Calculated properties

LaPdGe [P63/mmc]
functional: r2SCAN
atomic volume: 23 Å3/atom

LiCa [Pm-3m], (210) surface
functional: r2SCAN+rVV10
γ_surf: 0.6 J m⁻²

SiGe alloy (Ge content: 5%, B concentration: 10^20.3/cm³, growth: 650 °C in 10^−1 bar hydrogen, post-growth anneal: 300 °C)
functional: r2SCAN
base-10 logarithm of the hole concentration per cm³: 20.30
chemical-potential supersaturation: 0.512 eV

Ge: germanium with 2 C added and 3 Ge removed, structure 2eb4a6
functional: PBEsol
E − E_initial: 0.15 eV

SnP2O6 [C2, no. 5]
functional: r2SCAN+rVV10
atomic volume: 14 Å3/atom

YCaSi4N7 [P63, no. 173]
functional: an estimate of Ce³⁺'s light (PBEsol ΔSCF and a learned potential's force constants)
estimated Stokes shift of the Ce³⁺ emission: 0.34 eV
predicted full width at half maximum of each of the two Ce³⁺ emission sub-bands at 300 K: 259 meV

PuBaN2 [R-3m, no. 166]
functional: r2SCAN
E_form: -1.2 eV per atom

InP with 15% AlP, doped with 10^18.3 cm⁻³ Mg, grown at 720 °C with anion share 0.9 and 10^−1 bar of hydrogen, annealed at 550 °C
functional: r2SCAN
base-10 logarithm of the hole concentration per cm³: 18.18
acceptor level measured from the valence-band edge: 0.0417 eV
chemical-potential supersaturation: 0.138 eV

PtLa2Ge [Amm2, no. 38], (111) surface plane
functional: r2SCAN
γ_surf: 0.9 J m⁻²

YBF [P-3m1, no. 164]
functional: r2SCAN+rVV10
remark: the magnetic order is undecided
net magnetic moment μ: 0.0 Bohr magnetons per atom

Pb2Pt6P [I4/mmm, no. 139]
functional: PBE
atomic volume: 18 Å3/atom

MgIn2Se4 [I-4]
functional: r2SCAN with spin-orbit coupling
r²SCAN valence-band split-off gap Δ_so: 0.362 eV
spin splitting at the top of the valence band with the r2SCAN meta-GGA: 0.000 meV
valence-band-edge Rashba constant calculated with r²SCAN: 0.07 eV Å
r²SCAN spin-splitting energy ΔE at the CBM: 0.000 meV
α_R (CBM, r2SCAN): 0.06 eV Å

PtV9 [R-3m, no. 166]
functional: PBE
atomic volume: 14 Å3/atom

Cu11V3Sb2 [P4mm, no. 99], H_{i} defect
functional: LDA
H binding energy (one added atom): 0.80 eV
volume change on inserting one H atom: 1.4 Å3
net cell magnetic moment change ΔM for one added H atom: 0.00 μ_B

Th4LiSb2Te3 [R-3m, no. 166]
functional: r2SCAN+rVV10
ρ: 8.35 g/cm^3
E_compound − E_competing phases: 29 meV/atom
atomisation energy per atom: 5.20 eV per atom
Fermi-level density of states: 0.66 per eV per atom

U2SiAs [C2/m, no. 12]
functional: r2SCAN
E_form: -0.8 eV per atom

Pd2SrP2 [P4/nmm, no. 129]
functional: r2SCAN
ρ: 6.63 g/cm^3
atomisation energy per atom: 4.20 eV per atom
Fermi-level density of states: 0.512 per eV per atom

Ga2V [I41/amd, no. 141]
functional: r2SCAN
atomic volume: 15 Å3/atom

SnCuLi2 [F-43m, no. 216], (111) surface plane
functional: r2SCAN
γ_surf: 0.7 J m⁻²

PtGeP [P213]
functional: PBE
ρ: 9.47 g/cm^3
E_compound − E_competing phases: 103 meV/atom
atomisation energy per atom: 4.68 eV per atom
Fermi-level density of states: 0.66 per eV per atom

CrHg2O5 [P-1, no. 2]
functional: r2SCAN
atomic volume: 15 Å3/atom

Ba2CaF6 [P21/c]
functional: r2SCAN+rVV10
ρ: 4.91 g/cm^3
atomisation energy per atom: 5.55 eV per atom

beta-Ga2Se3 [Cc, no. 9]
functional: HSE06+D3
atomic volume: 24 Å3/atom
experiment: volume = 24.56 Å³/atom (diffraction)

La8Ca3N9H2 [P-1, no. 2], (1-13) surface plane
functional: r2SCAN+rVV10
γ_surf: 0.8 J m⁻²